First-principles data

Q: What does DFT (r2SCAN) give for HfTaVB6 [P63/mmc]?
A: The theoretical density is 9.73 g/cc, the decomposition energy (negative if stable) is 59 meV/atom, the cohesive energy of the solid is 7.04 eV per atom and the density of states at the Fermi energy is 0.30 per eV per atom.

Task: estimate the DFT (r2SCAN) result for the lithium nickel nitride Li2NiN [No. 123].
Answer: V/N 14.2 Å³ per atom

Task: estimate the r²SCAN+rVV10 result for MnGaSb2O6 [No. 2].
Answer: Young's modulus E 67 GPa

Q: What does r²SCAN+rVV10 give for the silver platinum chloride AgPtCl6 [No. 148]?
A: The V/N is 22.0 Å³ per atom.

Q: What does DFT (r2SCAN) give for intermetallic Th3Ni2RhAl3 [No. 189] (nonmagnetic calculation)?
A: The modulus of rigidity (G) is 41 GPa and the Young's modulus E is 109 GPa.

Task: estimate the DFT (r2SCAN) result for the lithium lutetium niobium oxide LiLu2NbO6 [No. 31] (nonmagnetic calculation).
Answer: V/N 12.8 Å³ per atom

Q: What does DFT (r2SCAN) give for intermetallic Mn3Ir2Au [No. 123]?
A: The V/N is 14.5 Å³ per atom.

Q: What does r²SCAN+U give for the cadmium nickel manganese fluoride CdNi4Mn7F24 [No. 3]?
A: The theoretical density is 4.40 g/cc and the decomposition energy (negative if stable) is 13 meV/atom.

Q: What does DFT (r2SCAN) give for BeCN2 [No. 62]?
A: The heat of formation is -0.59 eV per atom.

Q: What does r²SCAN+rVV10 give for the lead hafnium chloride PbHfCl6 [No. 163]?
A: The theoretical density is 4.56 g/cc, the decomposition energy (negative if stable) is 12 meV/atom and the cohesive energy of the solid is 4.10 eV per atom.

Task: estimate the r²SCAN+U result for the potassium cobalt oxide K6Co4O11 [No. 12].
Answer: V/N 17.6 Å³ per atom

Q: What does DFT (r2SCAN) give for Li2MnNi4Ga3 [R3m]?
A: The theoretical density is 7.08 g/cc, the decomposition energy (negative if stable) is 1 meV/atom, the cohesive energy of the solid is 3.71 eV per atom and the density of states at the Fermi energy is 0.37 per eV per atom.

Q: What does DFT (r2SCAN) give for the potassium barium osmium oxide KBaOsO4 [No. 107]?
A: The largest site-resolved magnetic moment is 1.10 μB, the μ0M is 0.00 T and the min(E_non-FM) − EFM is -180.7 meV per magnetic atom.

Task: estimate the DFT (r2SCAN) result for Ni2TeBr2 [R3m].
Answer: calculated lowest direct bandgap 1.48 eV

Q: What does PBEsol+DMFT at 600 K with a fixed double counting, paramagnetic give for Fe2AlB2 MAB phase?
A: The calculated paramagnetic-phase band gap from dynamical mean-field theory is 0.0 eV, the m*/m_band (DMFT) is 2.3, the Sommerfeld parameter γ per f.u. in dynamical mean-field theory (DMFT) is 27.5 mJ/(mol K²), the instantaneous local moment (DFT+DMFT) is 1.80 μB and the long-lived local magnetic moment (DMFT) is 0.8 μB.
In the lab, it shows a band gap of 0 eV (metallic, no gap).

Q: What does HSEsol give for rock salt LaP?
A: The theoretical density is 5.20 g/cc and the decomposition energy (negative if stable) is -213 meV/atom.
Measurements on LaP (Fm-3m) find a density of 5.18 g/cm³ (cubic, theoretical density).